HfGeW2O10 (space group Pmm2) by DFT-r2SCAN (remark: doubtful: it includes the strain energy of another functional's geometry) -> formation energy -2.36 eV per atom
wurtzite cadmium sulfide (space group P63mc), (10-10) surface, thickness t = 14.3 Å by DFT-HSE06 -> ionization energy 6.53 eV; vs observed: CdS (P63mc): ionisation energy 7.26 eV (photoemission)
sphalerite (zinc sulfide), (110) surface, thickness t = 5.7 Å by DFT-PBEsol -> electron affinity 3.70 eV; vs observed: electron affinity 3.8 eV ((110) face, photoemission ionisation energy minus band gap)
TiSSe (space group P3m1), 2D sheet, 2-layer-thick film by PBE+D3(BJ) (remark: doubtful) -> work function 5.51 eV